Calculated properties

CoF5Tl (C2/c); r2SCAN+U; bulk modulus 75 GPa
Ba4Ir2O12Ti (P63mc); DFT (r2SCAN); bulk modulus 111 GPa
BeO5Si2 (Pnma); DFT (r2SCAN); bulk modulus 204 GPa
Co2Cu3 (R-3m); DFT (r2SCAN); bulk modulus 183 GPa
AlB2InO6 (R-3); DFT (r2SCAN); bulk modulus 199 GPa
AlLaMgTb (F-43m); DFT (r2SCAN); bulk modulus 49 GPa
Ir7Ni (Fm-3m); DFT (r2SCAN); bulk modulus 351 GPa
lanthana (Pnma); DFT (r2SCAN); bulk modulus 108 GPa [observed: La2O3 (P-3m1): bulk modulus = 113 GPa (powder, high-pressure equation of state)]
Fe2Ga3Ge2Zn (P21/c); DFT (r2SCAN); bulk modulus 117 GPa
monocalcium aluminate (P21/c); DFT (r2SCAN); bulk modulus 90 GPa
H4MgSr (Cmc21); DFT (r2SCAN); bulk modulus 41 GPa
hexagonal FeGe (P6/mmm); DFT (r2SCAN); bulk modulus 116 GPa [observed: bulk modulus = 135 GPa (hexagonal kagome parent cell, single crystal, high-pressure single-crystal XRD)]
GaMgN5Sc2Zr (P3m1); DFT (r2SCAN); bulk modulus 192 GPa
TlInSiF6 (Fm-3m); r2SCAN+rVV10; bulk modulus 27 GPa
Fe7Al8 (Cmmm); DFT (r2SCAN); bulk modulus 107 GPa
Mo4Fe3Si5 (Amm2), no spin; DFT (r2SCAN); bulk modulus 268 GPa